Simulation summary

compound & space group & system & theory & remark & highest zone-center phonon [cm⁻¹] & measured \\
\hline
rhombohedral Sb & R-3m, rhombohedral & (0001)-plane biaxial strain: +3.6% & PET-OMat-S (machine-learned potential) & without LO-TO splitting & 144 & unstrained Sb (rhombohedral beta-phase (grey arsenic type), R-3m): highest zone-centre phonon 149.2 cm⁻¹ (Raman spectroscopy) \\
2H-SiC & - & +2% (0001) biaxial strain, out-of-plane dimension fixed & DFT-PBEsol & without LO-TO splitting & 803 & unstrained SiC (3-layer polytype, F-43m): highest zone-centre phonon 795 cm⁻¹ (Raman) \\
ε-FeSi & - & +1.6% (001) biaxial strain, out-of-plane dimension fixed & SevenNet-l3i5 (machine-learned potential) & without LO-TO splitting & 371 & unstrained FeSi (cubic B20, P213): highest zone-centre phonon 436 cm⁻¹ (Raman scattering) \\
ordered Al0.5Ga0.5N & R-3m, rhombohedral & cell parameters taken from ScGaN2 & DFT-r2SCAN & without LO-TO splitting & 574 & - \\
Sc3AlN4 & Cmmm & -0.8% biaxial strain in the (001) plane & DFT-PBEsol & without LO-TO splitting & 702 & - \\
ordered Sc0.25In0.25Al0.5N & I-4, tetragonal & - & MACE-MPA-0 (machine-learned potential) & without LO-TO splitting & 659 & - \\
CdI2-type MgCl2 & - & +1.5% (0001) biaxial strain, out-of-plane dimension fixed & PET-OMat-S+D3(BJ) (machine-learned potential) & without LO-TO splitting & 335 & - \\
HfGeSiN4 & Cm, monoclinic & - & DFT-PBEsol & without LO-TO splitting & 943 & - \\
PtP2 & C2/c, monoclinic & - & SevenNet-l3i5 (machine-learned potential) & without LO-TO splitting & 432 & - \\
AlIn2Sb2As & P3m1, trigonal & - & DFT-PBE & without LO-TO splitting & 331 & - \\
PdCs2C2 & P-3m1, trigonal & - & DFT-PBE & without LO-TO splitting & 1814 & highest zone-centre phonon 1841 cm⁻¹ (powder, Raman) \\
RhCo & P-6m2 & -1.2% biaxial strain in the (10-10) plane & SevenNet-l3i5 (machine-learned potential) & without LO-TO splitting & 327 & - \\
ordered In0.5Ga0.5N & P-4m2, tetragonal & [001] axis strained by +4.5%, remaining dimensions unchanged & DFT (LDA) & without LO-TO splitting & 601 & - \\
TaVC2 & P3m1 & - & PET-OMat-S (machine-learned potential) & without LO-TO splitting & 668 & - \\
FeHf2NbO8 & Cmm2 & - & PET-OMat-S (machine-learned potential) & without LO-TO splitting & 782 & - \\
InCu2Au & F-43m, cubic & - & SevenNet-l3i5 (machine-learned potential) & without LO-TO splitting & 141 & - \\
Al2AsSb & R3m & - & PBEsol+D3(BJ) & without LO-TO splitting & 372 & - \\
B1 ZnO & - & - & DFT-PBE & without LO-TO splitting & 210 & ZnO (P63mc): highest zone-centre phonon 552 cm⁻¹ (the silent B1 mode, at 10 K, by inelastic neutron scattering, on a single crystal) \\
SnS & P-6m2, hexagonal & - & DFT-PBEsol & without LO-TO splitting & 129 & - \\
trigonal Te & P3121 & +1.2% biaxial strain in the (0001) plane & DFT (LDA) & without LO-TO splitting & 128 & unstrained Te (crystalline tellurium, P3121): highest zone-centre phonon 142 cm⁻¹ (Raman scattering) \\
alpha-Sn & - & uniaxial [001] strain of -1.6% & PBE+D3(BJ) & without LO-TO splitting & 182 & Sn (alpha-Sn, diamond structure, Fd-3m): highest zone-centre phonon 197 cm⁻¹ (film, Raman spectroscopy) \\
MoZrCN & P3m1, trigonal & - & SevenNet-l3i5 (machine-learned potential) & without LO-TO splitting & 540 & - \\
AlB3N4 & Pmm2, orthorhombic & at 1.5 GPa & GFN1-xTB (tight binding) & doubtful: it relaxed to a cell whose proportions differ from the given one's by over 8%; without LO-TO splitting & 1454 & - \\
Sn2InAu & P-3m1, trigonal & - & DFT-PBE & without LO-TO splitting & 124 & - \\